In experiments on La3Sn (Pm-3m), the volume is 33.65 Å³/atom (diffraction). According to r²SCAN, La3Sn (space group Pm-3m, cubic) has a mean atomic volume of 32.1 Å^3/atom.
According to r²SCAN, CuGaGe2P4 (space group P-42m, tetragonal) has a ΔHf of -0.23 eV per atom.
At the r²SCAN+rVV10 level, AgI3 (space group C2, monoclinic) shows a crystallographic density Dx of 5.48 g/cc and an E_coh per atom of 2.00 eV per atom.
According to r²SCAN, from the optical spectrum, PtTe (space group R-3m) has a plasma frequency of the conduction electrons of 6.21 eV.